| compound | space group | case | expt. | functional | theoretical E_gap [eV] |
|---|---|---|---|---|---|
| LaNi4Pt | Cmmm | - | - | optB88-vdW | 0.00 |
| ordered InSe0.5S0.5 | P6_3mc | ultrathin sheet, 2 layers thick | - | r2SCAN+D3(BJ) | 1.59 |
| L12 Pd3Fe (1 1 1) | - | thickness t = 8.8 Å | bulk Pd3Fe (Pm-3m): band gap 0 eV (a metal, no gap) | GGA-PBEsol | 0.00 |
| β-AlH3 | - | - | AlH3 (R-3c): optical gap 3.72 eV (powder, UV-vis diffuse reflectance absorption edge) | AM05 | 2.69 |
| As2Se3 | C2/m | - | As2Se3 (amorphous): optical gap 1.76 eV (298 K, Tauc gap) | LDA | 0.45 |
| PdTa2S2Se4 | Cm | ultrathin sheet, 2 layers thick | - | r2SCAN+rVV10 | 0.00 |
| InGaPAs (11-20) | P3m1 | thickness t = 6.2 Å | - | GGA-PBE | 1.07 |
| MgBi (11-20) | P-6m2 | thickness t = 9.1 Å | - | GGA-PBEsol | 0.00 |
| Hf3As2S3 (10-10) | P-62m | thickness t = 18.5 Å | - | r²SCAN | 0.00 |
| In3AlGaN2As3 | Cm | - | - | LDA | 0.00 |
| cubic ZrN (0 0 1) | - | thickness t = 20.5 Å | bulk ZrN (NaCl type, Fm-3m): band gap 0 eV (a metal, no gap) | GGA-PBEsol | 0.00 |
| BaSrHfTiO6 | Pmmm | - | - | AM05 | 2.33 |
| NiMg (1 1 0) | Pm-3m | thickness t = 8.5 Å | - | GGA-PBEsol | 0.00 |
| InGa2P3 | Cmc2_1 | - | - | HSE06@PBE | 1.80 |
| NiAl7 (11-20) | P-6m2 | thickness t = 5.7 Å | - | GGA-PBEsol | 0.00 |
| Hf4P2SeS3Cl2 | - | ultrathin sheet | - | HSE | 0.78 |